DFT results

At the r2SCAN+rVV10 level, rhombohedral Sn3As2Te6 (R-3m, no. 166) shows a cell volume per atom of 29.8 A^3/atom. At the r2SCAN level, NiRu3Ga4 (Pmmm) shows a cell volume per atom of 13.2 A^3/atom. According to r2SCAN, Ag8Ga3 (C2/m) has a cell volume per atom of 16.9 A^3/atom. According to r2SCAN, orthorhombic Co5Si (cobalt silicide) (Cmmm, no. 65) has a cell volume per atom of 10.8 A^3/atom. According to r2SCAN+rVV10, monoclinic Na2LaPaSe4 (sodium lanthanum protactinium selenide) (P2/m, no. 10) has a cell volume per atom of 27.0 A^3/atom. At the r2SCAN+rVV10 level, monoclinic In2SnTe2 (indium tin telluride) (C2/m, no. 12) shows a cell volume per atom of 32.9 A^3/atom. At the r2SCAN level, monoclinic Na3Ag4F8 (sodium silver fluoride) (C2/m, no. 12) shows a cell volume per atom of 14.3 A^3/atom. According to r2SCAN, Ti4Mn3Cu (Pmmm) has a cell volume per atom of 14.5 A^3/atom. According to r2SCAN, monoclinic RbRhF4 (rubidium rhodium fluoride) (C2/c, no. 15) has a cell volume per atom of 15.0 A^3/atom. According to r2SCAN, tetragonal Nd2Cu2O2SeS (P4mm, no. 99) has a cell volume per atom of 16.9 A^3/atom. According to r2SCAN+rVV10, triclinic C16H16CoN2O4 (P-1, no. 2) has a cell volume per atom of 8.9 A^3/atom. At the r2SCAN level, syngenite K2Ca(SO4)2·H2O shows a cell volume per atom of 13.1 A^3/atom. Experiment gives K2Ca(SO4)2·H2O (P21/m) a volume of 13.08 Å³/atom (diffraction). According to r2SCAN, Zr6Zn23B (Fm-3m) has a cell volume per atom of 15.1 A^3/atom. According to r2SCAN, hexagonal intermetallic SrNi3Sn2 (P63/mmc, no. 194) has a cell volume per atom of 19.5 A^3/atom. At the r2SCAN+rVV10 level, monoclinic CaSbS2Br (C2/m, no. 12) shows a cell volume per atom of 26.6 A^3/atom. At the r2SCAN+rVV10 level, monoclinic Tl3Tm2YS6 (thallium thulium yttrium sulfide) (C2/m, no. 12) shows a cell volume per atom of 25.2 A^3/atom. According to r2SCAN, Mg3In2Ga2 (C2/m) has a cell volume per atom of 21.4 A^3/atom. According to r2SCAN, MgIrF6 (R-3) has a cell volume per atom of 12.5 A^3/atom. According to r2SCAN+rVV10, PtBi3 (Im-3) has a cell volume per atom of 29.9 A^3/atom. At the r2SCAN+rVV10 level, tetragonal PbCdIn2Cl6 (lead cadmium indium chloride) (P4mm, no. 99) shows a cell volume per atom of 31.2 A^3/atom. At the r2SCAN level, orthorhombic intermetallic Hf2ZrIn3 (Cmmm, no. 65) shows a cell volume per atom of 21.5 A^3/atom. According to r2SCAN, monoclinic CsIrO4 (cesium iridium oxide) (C2/c, no. 15) has a cell volume per atom of 20.0 A^3/atom. At the r2SCAN level, rhombohedral Ti6CSb (R-3, no. 148) shows a cell volume per atom of 16.2 A^3/atom. According to r2SCAN, Sc2Ni4ZnGe3 (P-4m2) has a cell volume per atom of 14.7 A^3/atom.